Calculated properties

According to r2SCAN meta-GGA, Ca₂Ru₂O₇ (Ima2, orthorhombic) has a net moment per magnetic atom with spins free to turn of 0.00 μB.
According to r2SCAN+rVV10, Al₂HfSe₅ (C2/m, monoclinic) has a calculated band gap of 0.06 eV.
According to r2SCAN meta-GGA, tetragonal zirconium oxysulfide has a bulk modulus of 179 GPa.
At the r2SCAN+U level, SrRuO(O₂)₂ (P4/mcc, tetragonal) shows a largest atomic moment of 0.98 μB, a magnetisation of 0.00 T and a lead of parallel spins over the best other order of -243 meV per magnetic atom.
According to r2SCAN+U, Cu₄V₃O₈ (R3, rhombohedral) (remark: the magnetic order is undecided) has a net magnetic moment of 0.20 μB/atom.
According to r2SCAN+rVV10, AuGaZrO₄ (C2/c, monoclinic) has a calculated least direct gap of 1.45 eV.
At the r2SCAN+rVV10 level, Ir2OS3 (R3m) shows a formation energy of -0.45 eV/atom.
At the r2SCAN meta-GGA level, BaIrGe₃ (I4mm, tetragonal) shows a net magnetic moment of 0.00 μB/atom.
According to r2SCAN+U, CuNiHfO4 (P-1) has a density of 7.94 g/cm³ and an energy above competing phases of 75 meV/atom.
At the r2SCANh level, PrY₃H₆ (R3̄m, rhombohedral) (remark: 4f moments left out; the magnetic order is undecided) shows a largest atomic moment of 0.02 μB and a magnetisation of 0.03 T.
At the r2SCAN+rVV10 level, Cu₂ZnAs₂ (R3̄m, rhombohedral) shows a net magnetic moment of 0.00 μB/atom.
At the r2SCAN meta-GGA level, pyrite-type iridium pernitride shows a volume of 9.3 Å³/atom.
According to DFT (PBEsol), a TiFeAl(110) slab (Cmcm, orthorhombic) has a work function of 4.52 eV.
According to r2SCAN+rVV10, corundum-type gallia has a volume of 9.6 Å³/atom. When Ga2O3 (C2/m) is measured, the volume is 10.44 Å³/atom (273 K, diffraction).
According to r2SCAN meta-GGA, Fe3Co2Ga3 (R3m) has a calculated band gap of 0.00 eV.
According to r2SCANh, cesium iodate (CsIO₃) (R3m, rhombohedral) has a calculated least direct gap of 4.29 eV, a calculated band gap with spin-orbit coupling of 4.09 eV, a density of 4.99 g/cm³ and an energy above competing phases of -83 meV/atom. In experiments on CsIO3 (R3m), the band gap is 4.2 eV (powder). In experiments on CsIO3 (cubic, Pm-3m), the density is 4.85 g/cm³.
At the r2SCANh level, Mn2TcO6 (P-31m) shows a volume of 9.6 Å³/atom.
At the HSE06 hybrid DFT level, MgCdGe₂P₄ (P222₁, orthorhombic) shows a calculated band gap of 2.05 eV.
According to r2SCAN meta-GGA, VNiC (Cmcm, orthorhombic) has a net magnetic moment of 0.00 μB/atom.
According to r2SCAN+rVV10, Ga(CO₃)F (I4/m, tetragonal) has a density of 3.21 g/cm³, an energy above competing phases of 18 meV/atom and a cohesive energy of 5.29 eV/atom.
According to r2SCAN meta-GGA, YRuBO₅ (P1̄, triclinic) has a volume of 10.4 Å³/atom.
According to r2SCAN meta-GGA, ZnAl₃O₅ (P6₃22, hexagonal) has a formation energy of -2.81 eV/atom.
According to PET-MAD, harmonic, on a structure that the potential relaxed and DFT didn't, Cd₃TeO₅ (P2₁, monoclinic) has a lowest optical phonon at Γ (negative if imaginary) by a learned potential of 20 cm⁻¹, a highest phonon at Γ without the LO shift by a learned potential of 712 cm⁻¹, a lowest phonon among the waves that double the cell (negative if imaginary) by a learned potential of -43 cm⁻¹, a most imaginary phonon (negative, or 0 if there is none) by a learned potential of -43 cm⁻¹ and a top of the phonon spectrum by a learned potential of 719 cm⁻¹.
According to r2SCAN+U+rVV10, CoRuF₆ (P1̄, triclinic) has a shear modulus of 27 GPa and a Young's modulus of 68 GPa.
According to r2SCAN meta-GGA, CrVN (P4/nmm, tetragonal) has a formation energy of -0.83 eV/atom.
According to the RPA on the bulk modulus (on r2SCAN's orbitals), YRh₃In₂ (P3̄m1, trigonal) has a bulk modulus by the RPA of 145 GPa.
According to HSE06 hybrid DFT, silicon disulfide (SiS₂) (P2₁/c, monoclinic) has a calculated least direct gap of 4.29 eV.
At the derived from r2SCAN and from the RPA on formation and cohesion (on r2SCAN's orbitals) level, SrMnF₆ (R3̄, rhombohedral) shows an excess of the RPA's formation energy over the functional's of 0.22 eV per atom.
At the r2SCAN+U level, Pb₃Fe₄O₉ (R3̄, rhombohedral) shows a volume of 17.1 Å³/atom.
According to r2SCAN meta-GGA, the (10-14) surface of SiI3 (R-3) has a surface energy of 0.03 J/m2.
According to r2SCAN+rVV10, Zn₃CoTe₅ (Pmma, orthorhombic) has a volume of 26.1 Å³/atom.
At the r2SCAN meta-GGA level, NiPd5Se (P4/mmm) shows a volume of 15.6 Å³/atom.